DFT-LDA run on Mo3Mg (Pm-3n, no. 223) finished: DOS within ~0.2 eV of E_F = 0.807 states/eV per atom
GGA-PBEsol run on PbHfS3 (R-3, no. 148) finished: E_f = -1.14 eV atom⁻¹
r2SCAN+D3(BJ) run on Ca2Al2Te5 (P-3m1, no. 164), +1.6% biaxial strain in the (0001) plane finished: calculated smallest direct gap = 0.704 eV
optB86b-vdW run on Cr2B3 (Cmcm, no. 63) finished: V/N = 7.8 Å³ per atom; vs experiment: volume 8.10 Å³/atom (diffraction)